{"compound": "(110) Nb4Ta2C3 surface", "space_group": "C2/m", "system": "d_slab = 9.2 Å", "method": "DFT-r2SCAN", "surface energy σ [J m⁻²]": 3.4}
{"compound": "(100) CaSb2 surface", "space_group": "Cmcm", "system": "d_slab = 6.8 Å", "method": "DFT-r2SCAN", "average DOS within approximately ±0.2 eV of the Fermi level [states/eV per atom]": 0.493}
{"compound": "CaF2-type CoSi2", "method": "revPBE", "average DOS within approximately ±0.2 eV of the Fermi level [states/eV per atom]": 0.335, "mean magnitude of the group velocity on the Fermi surface [10⁵ m/s]": 7.567}
{"compound": "TaNb2CN2", "space_group": "Imm2", "method": "PET-MAD-S 1.6 (machine-learned potential)", "lowest zone-center optical phonon frequency (negative if imaginary) [cm-1]": 24.05}
{"compound": "(11-20) LaBiS3 surface", "space_group": "P3m1", "system": "d_slab = 4.6 Å", "method": "LAK", "theoretical band-gap energy [eV]": 2.0}
{"compound": "Li4GeSiS6", "space_group": "Cm", "method": "DFT-PBE", "hole effective mass (harmonic mean over directions) [m_e]": 1.825}
{"compound": "Fe2O3", "space_group": "R-3c", "system": "Zn replacing Fe (Zn(Fe)), 1 of 16 replaced", "method": "DFT-PBEsol", "unit-cell edge length a [Å]": 4.728, "cell parameter along the c axis [Å]": 13.18, "⟨d⟩ from the doped site to its 6 NNs [Å]": 2.039, "change in average atomic volume [%]": 1.216}
{"compound": "HfSiO4", "space_group": "Pmn21", "system": "(100) surface, 4.5 Å film", "method": "DFT-r2SCAN", "ionisation energy [eV]": 6.7}
{"compound": "Cu2Sb", "space_group": "P4/nmm", "system": "neutral Sb vacancy, 24-atom cell, Sb-rich", "method": "WC", "remark": "doubtful: it includes the strain energy of another functional's geometry", "E_f [eV]": 2.2}
{"compound": "(010) ordered Cd0.5Zn0.5Se surface", "space_group": "Cm", "system": "d_slab = 6.2 Å", "experiment": "bulk Cd0.5Zn0.5Se (alloy, F-43m): band gap 2.1 eV (experimental value quoted from Adachi's 2009 compilation)", "method": "PBE0@PBE", "theoretical min. direct gap [eV]": 3.525}
{"compound": "BiSbSeTe2", "space_group": "C2/m", "system": "ultrathin sheet, layer count 2", "method": "DFT (LDA)", "theoretical min. direct gap [eV]": 0.437}
{"compound": "(110) ZnO surface", "space_group": "F-43m", "system": "d_slab = 9.8 Å", "method": "PET-OMat-S+D3(BJ) (machine-learned potential)", "surface energy σ [J m⁻²]": 1.2}